Benchmark for C9H6N6 (P-1)

Volume
- lab: 10.11 Å³/atom (173 K, diffraction)
- calculated, r2SCAN+rVV10: 9.64 Å³/atom